First-principles data

## NaNCO (R3m, no. 160), biaxially strained by +2.4% in the (0001) plane
TASK results
hole mass (harmonic mean over directions): 3.020 m_e

## AgC2N3 (Pnma, no. 62), biaxially strained by -3% in the (001) plane
r²SCAN results
lattice constant a: 15.56 Å
lattice constant b: 3.402 Å
lattice constant c: 6.478 Å
density: 3.368 g/cm³
mean distance to the nearest neighbour: 1.336 Å
shortest distance from Ag to its first shell of neighbours: 2.054 Å
expt.: AgC2N3 (Pnma): a = 16.133, b = 3.612, c = 5.983 Å (diffraction, on the paper's own axes)

## Ni3Co3MoTa (Amm2, no. 38)
EAM (force field) results
volume: 12 Å³/atom

## Li2TeCl6 (P-31m, no. 162)
GLLB-SC results
theoretical band gap: 4.3 eV